According to HSE06, tetragonal K$_{3}$OBr (P4/mbm) has a calculated widest gap in the density of states around E$_{F}$ of 2.186 eV and a calculated energy gap between occupied and unoccupied states of 2.186 eV.
At the B1WC level, a neutral missing As atom ($\mathrm{v_{As}}$) in orthorhombic In$_{2}$Al$_{2}$P$_{3}$As (Cmm2) (32 atoms/cell) shows a calculated widest gap in the density of states around E$_{F}$ of 1.174 eV, a calculated energy gap between occupied and unoccupied states of 0.000 eV, a net spin magnetisation per cell of 0.989 Bohr magnetons and a max. atomic spin moment m$_{s}$ of 0.083 Bohr magnetons.
According to HSE06, a neutral N interstitial in Th3N4 (R-3m) (28-atom cell) has a calculated widest gap in the density of states around E$_{F}$ of 1.683 eV, a calculated energy gap between occupied and unoccupied states of 0.348 eV, a net spin magnetisation per cell of 1 Bohr magnetons and a max. atomic spin moment m$_{s}$ of 0.240 Bohr magnetons. In experiments on undoped Th3N4 (R-3m), the band gap is 1.7 eV.
At the rev-vdW-DF2 level, a Pb dopant on a Ca site ($\mathrm{Pb_{Ca}}$) in hexagonal BaCaS$_{2}$ (P6$_{3}$/mmc) (1/8 substitution) shows a calculated widest gap in the density of states around E$_{F}$ of 2.040 eV and a calculated energy gap between occupied and unoccupied states of 2.040 eV.
According to r²SCAN, tetragonal Fr$_{2}$ZnF$_{4}$ (I4/mmm) has a calculated widest gap in the density of states around E$_{F}$ of 4.954 eV and a calculated energy gap between occupied and unoccupied states of 4.954 eV.
At the GW (G₀W₀@r²SCAN) level, B4PAs2Sb (R3m) shows a calculated widest gap in the density of states around E$_{F}$ of 1.048 eV and a calculated energy gap between occupied and unoccupied states of 1.048 eV.
At the vdW-DF3-opt1 level, alpha-Cs$_{3}$Sb$_{2}$Cl$_{9}$ (P-3m1) shows a calculated widest gap in the density of states around E$_{F}$ of 2.299 eV and a calculated energy gap between occupied and unoccupied states of 2.299 eV. In experiments on it, the optical gap is 2.86 eV (295 K, UV-vis absorption).
At the MS1 level, a neutral missing Te atom ($\mathrm{v_{Te}}$) (site 1 of 3) in orthorhombic MgCd$_{3}$SeTe$_{3}$ (Pmm2) (32 atoms/cell) shows a calculated widest gap in the density of states around E$_{F}$ of 1.390 eV and a calculated energy gap between occupied and unoccupied states of 1.390 eV.
At the HSE06 level, a neutral missing O atom ($\mathrm{v_{O}}$) (site 4 of 4) in alpha-NbO$_{2}$ (I4$_{1}$/a) (48 atoms/cell) shows a calculated widest gap in the density of states around E$_{F}$ of 0.962 eV and a calculated energy gap between occupied and unoccupied states of 0.962 eV. In experiments on undoped NbO2 (I41/a), the band gap is 0.88 eV.
At the HSE06 level, a neutral Mg-on-Gd antisite in MgGd3AlS7 (P63) (24-atom cell) (remark: doubtful: the run may have ended in a false, metastable or unconverged electronic or spin state) shows a calculated widest gap in the density of states around E$_{F}$ of 2.821 eV, a calculated energy gap between occupied and unoccupied states of 0.000 eV, a net spin magnetisation per cell of 34.48 Bohr magnetons and a max. atomic spin moment m$_{s}$ of 6.870 Bohr magnetons.
According to PBE0, InN (F-43m) has a calculated widest gap in the density of states around E$_{F}$ of 1.119 eV and a calculated energy gap between occupied and unoccupied states of 1.119 eV. In experiments on it, the band gap is 0.61 eV (zincblende, direct).
According to r²SCAN, tetragonal CuIn$_{3}$P$_{2}$S$_{2}$ (P-4m2) has a calculated widest gap in the density of states around E$_{F}$ of 0.293 eV and a calculated energy gap between occupied and unoccupied states of 0.293 eV.
According to RS-DDH, a Mn dopant on a vanadium site ($\mathrm{Mn_{V}}$) in scheelite ScVO$_{4}$ (1/4 substitution) has a calculated widest gap in the density of states around E$_{F}$ of 3.304 eV, a calculated energy gap between occupied and unoccupied states of 3.304 eV, a net spin magnetisation per cell of 2 Bohr magnetons and a max. atomic spin moment m$_{s}$ of 1.685 Bohr magnetons. As measured, undoped ScVO4 (I41/amd) has an optical gap of 3.49 eV (77 K, lowest band of the luminescence excitation spectrum).
At the HISS level, chalcopyrite CuInSe2 (I-42d) shows a calculated widest gap in the density of states around E$_{F}$ of 1.378 eV and a calculated energy gap between occupied and unoccupied states of 1.378 eV. In the lab, CuInSe2 (I-42d) shows a band gap of 1.02 eV (chalcopyrite, approximate).
According to r²SCAN0, a Mo dopant on an In site ($\mathrm{Mo_{In}}$) in trigonal InSiTe$_{3}$ (P-31m) (1/6 substitution) has a calculated widest gap in the density of states around E$_{F}$ of 1.849 eV, a calculated energy gap between occupied and unoccupied states of 1.849 eV, a net spin magnetisation per cell of 3 Bohr magnetons and a max. atomic spin moment m$_{s}$ of 2.545 Bohr magnetons.
According to SOGGA, a Sc dopant on a W site ($\mathrm{Sc_{W}}$) in tetragonal CaWO$_{4}$ (1/8 substitution) has a calculated widest gap in the density of states around E$_{F}$ of 3.465 eV and a calculated energy gap between occupied and unoccupied states of 0.317 eV.